{"compound": "ZrPdGe", "space_group": "P21/m, No. 11", "method": "r2SCAN+SOC", "DOS near EF (about ±0.4 eV) [states/eV per atom]": 0.324}
{"compound": "Pt7NiSi8", "space_group": "Pm, No. 6", "method": "DFT-HSE06", "DOS near EF (about ±0.4 eV) [states/eV per atom]": 0.200}
{"compound": "VPt3SSe7", "space_group": "Pm", "system": "neutral Se-on-Pt antisite (site 3 of 3), 24-atom cell", "method": "N12", "DOS near EF (about ±0.4 eV) [states/eV per atom]": 0.390, "spin polarization near EF [%]": 38.01, "total spin moment ms of the cell [μB]": 2.796, "largest local magnetic moment (spin contribution) [μB]": 1.394}
{"compound": "IrAl6Si2", "space_group": "P31m", "system": "Ru substituting for Ir, 1 in 6", "method": "SCAN", "remark": "doubtful", "DOS near EF (about ±0.4 eV) [states/eV per atom]": 0.254}
{"compound": "Ti8C5", "space_group": "R-3m", "method": "MVS", "DOS near EF (about ±0.4 eV) [states/eV per atom]": 0.446}
{"compound": "Cu2MnGeSe4", "space_group": "I-42m", "system": "neutral Se-on-Ge antisite, 32-atom cell", "method": "DFT-PBEsol", "DOS near EF (about ±0.4 eV) [states/eV per atom]": 0.304, "spin polarization near EF [%]": 11.19, "total spin moment ms of the cell [μB]": 17.73, "largest local magnetic moment (spin contribution) [μB]": 3.960}
{"compound": "Co2ZrSi2", "space_group": "I4/mmm, No. 139", "system": "substitutional In on the Co site, In doping level: 25%", "method": "DFT-PBEsol", "DOS near EF (about ±0.4 eV) [states/eV per atom]": 0.545}
{"compound": "Zr4GaGe7", "space_group": "C2, No. 5", "system": "substitutional Zn on the Ga site, 1 of 4 replaced", "method": "DFT-PBEsol", "DOS near EF (about ±0.4 eV) [states/eV per atom]": 0.244}
{"compound": "Sr5InGa5", "space_group": "P-6m2, No. 187", "system": "substitutional La on the Sr site (5-fold site), 1 of 15 replaced", "method": "DFT-HSE06", "DOS near EF (about ±0.4 eV) [states/eV per atom]": 0.421}
{"compound": "HfFePtAl", "space_group": "F-43m, No. 216", "method": "DFT-HSE06", "DOS near EF (about ±0.4 eV) [states/eV per atom]": 0.379, "spin polarization near EF [%]": 12.38, "largest local magnetic moment (spin contribution) [μB]": 1.680}
{"compound": "Nb4Mn3Fe", "space_group": "Pmmm, No. 47", "system": "neutral Nb-on-Mn antisite defect (site 1 of 2), 32-atom host supercell", "method": "DFT-r2SCAN", "DOS near EF (about ±0.4 eV) [states/eV per atom]": 0.587, "spin polarization near EF [%]": 22.10, "total spin moment ms of the cell [μB]": 3.851, "largest local magnetic moment (spin contribution) [μB]": 1.646}
{"compound": "La2Y2Al3Ga", "space_group": "P-4m2, No. 115", "method": "DFT-HSE06", "DOS near EF (about ±0.4 eV) [states/eV per atom]": 0.302}
{"compound": "ZrCuGeAs", "space_group": "P4/nmm", "method": "r2SCAN+D3(BJ)", "DOS near EF (about ±0.4 eV) [states/eV per atom]": 0.170}
{"compound": "ZrNb4VN6", "space_group": "R3, No. 146", "method": "DFT-HSE06", "DOS near EF (about ±0.4 eV) [states/eV per atom]": 0.245}
{"compound": "trinickel aluminide", "space_group": "P63/mmc, No. 194", "method": "HSE12", "DOS near EF (about ±0.4 eV) [states/eV per atom]": 0.298, "spin polarization near EF [%]": -20.29, "largest local magnetic moment (spin contribution) [μB]": 0.643, "experimental value": "Ni3Al (cubic Cu3Au type (L1_2), Pm-3m): ordered moment 0.075 μB (for Ni, magnetisation)"}
{"compound": "BaCaZn", "space_group": "P4/nmm, No. 129", "system": "substitutional Ag on the Zn site, 1 of 8 replaced", "method": "DFT-PBEsol", "DOS near EF (about ±0.4 eV) [states/eV per atom]": 0.930}